DFT results

compound; space group; system; measured; theory; remark; result
triclinic CuWO4; P-1; on the r2SCAN structure; band gap 2.3 eV; r2SCAN with its own U and V; -; computed bandgap 3.70 eV
Fe2P; P-62m; -; volume 11.46 Å³/atom (diffraction); r2SCAN0; -; V/N 13.1 Å3/atom
rock-salt LaTe; Fm-3m; -; bulk modulus 60.6 GPa; BEEF-vdW; -; bulk modulus K 52 GPa
tetragonal HoAu2; I4/mmm; -; a = 3.677, c = 8.942 Å (diffraction); MS2; -; "unit-cell parameter a 3.660 Å; unit-cell parameter c 8.892 Å"
monoclinic Li2In2SiS6; Cc; -; a = 12.074, b = 7.022, c = 12.08 Å (single crystal, 296 K, single-crystal diffraction, on the paper's own axes); GGA-PBEsol; -; "unit-cell parameter a 12.050 Å; cell parameter along the b axis 6.999 Å; unit-cell parameter c 12.026 Å; angle β between lattice vectors a and c 110.33 °"
monoclinic TlGaSe2; -; -; volume 28.00 Å³/atom (diffraction); MS2; -; V/N 28.1 Å3/atom
cubic Nb3Au; Pm-3n; -; a = 5.2 Å (A15); r²SCAN; -; unit-cell parameter a 5.217 Å
cubic Laves phase LaAl2; -; -; bulk modulus 69 GPa; r2SCAN0; -; bulk modulus K 72 GPa
BaSm2Ti4O12; Pm; -; -; RPBE; -; "unit-cell parameter a 12.429 Å; cell parameter along the b axis 7.708 Å; unit-cell parameter c 23.349 Å; angle β between lattice vectors a and c 91.10 °"
monoclinic Li(H2SeO3)(HSeO3); Pc; on the r2SCAN structure; optical gap 4.9 eV (single crystal, 298 K, approximate value, optical absorption edge); evGW0; -; computed bandgap 7.63 eV
rhombohedral Bi2Te3; -; -; bulk modulus 28.1 GPa (powder, equation-of-state fit below 3.2 GPa); revTPSS, Reuss's bound, as under hydrostatic pressure; -; bulk modulus K 22 GPa
α-BiTaO4; -; -; volume 13.72 Å³/atom (diffraction); HSE; -; V/N 13.9 Å3/atom
tetragonal BiOBr; P4/nmm; -; -; r2SCANh; without LO-TO splitting; highest phonon wavenumber at q = 0 (without LO–TO splitting) 487 1/cm
tetragonal ZrAu2; I4/mmm; -; -; revPBE+D3; -; net magnetic moment μ 0.00 Bohr magnetons per atom
monoclinic Ba2GaSe4; P2_1/c; -; band gap 1.63 eV (UV/vis/NIR diffuse reflectance); HSE; -; computed bandgap 2.04 eV
trigonal MgBr2; P-3m1; -; formation enthalpy -524.2 kJ/mol (powder, 298 K, solution calorimetry); revTPSS; it relaxed far from the starting structure; E_f -1.61 eV atom⁻¹
orthorhombic LiCuVO4; -; -; volume 10.29 Å³/atom (diffraction); r2SCAN+rVV10; -; V/N 10.0 Å3/atom
GdPt2; Fd-3m; -; a = 7.637 Å (MgCu2 type); BEEF-vdW; -; unit-cell parameter a 7.781 Å
alpha-Y; -; -; -; GGA-PBEsol; -; net magnetic moment μ 0.00 Bohr magnetons per atom
alpha-Al2O3; R-3c; on the r2SCAN structure; band gap 8.8 eV (α, 300 K); evGW0; -; computed bandgap 9.97 eV
RuO2; P42/mnm; -; highest zone-centre phonon 715 cm⁻¹ (rutile, B2g, highest of Raman-active modes only, Raman scattering); GGA-PBE; without LO-TO splitting; highest phonon wavenumber at q = 0 (without LO–TO splitting) 678 1/cm
orthorhombic CsYCdSe3; Cmcm; -; volume 30.91 Å³/atom (153 K, diffraction); HSE; -; V/N 32.3 Å3/atom
cubic BAs; -; -; -; rVV10; -; E_f 0.02 eV atom⁻¹
body-centered cubic Ag3PO4; -; -; -; HSE; -; computed minimum direct energy gap 1.91 eV
zinc-blende HgSe; -; -; formation enthalpy -59.413 kJ/mol (sphalerite, 298 K); SCAN; -; E_f -0.19 eV atom⁻¹
monazite-type CePO4; -; -; -; HSE; -; Ce spin magnetic moment ms 0.95 μ_B
orthorhombic LaNi12B6; Cmc2_1; -; -; HSE; -; Debye temperature 537 K
Ag2GeS3; Cmc21; -; a = 11.79, b = 7.075, c = 6.342 Å (powder XRD refinement, on the paper's own axes); SCAN; -; "unit-cell parameter a 11.767 Å; cell parameter along the b axis 7.019 Å; unit-cell parameter c 6.451 Å"
rutile CrO2; P4_2/mnm; -; formation enthalpy -582.8 kJ/mol (298 K); HSE; -; E_f -1.89 eV atom⁻¹
orthorhombic Tb4GaSbS9; Aea2; -; a = 13.53, b = 13.85, c = 14.05 Å (293 K, diffraction, on the paper's own axes); vdW-DF-cx; -; "unit-cell parameter a 13.433 Å; cell parameter along the b axis 13.704 Å; unit-cell parameter c 13.928 Å"
monoclinic Cs3Nb2AsSe11; Cc; -; -; optB88-vdW; -; E_f -0.81 eV atom⁻¹
orthorhombic Pd3Si; Pnma; -; a = 5.735, b = 7.555, c = 5.26 Å (diffraction, on the paper's own axes); vdW-DF-cx; -; "unit-cell parameter a 5.717 Å; cell parameter along the b axis 7.567 Å; unit-cell parameter c 5.292 Å"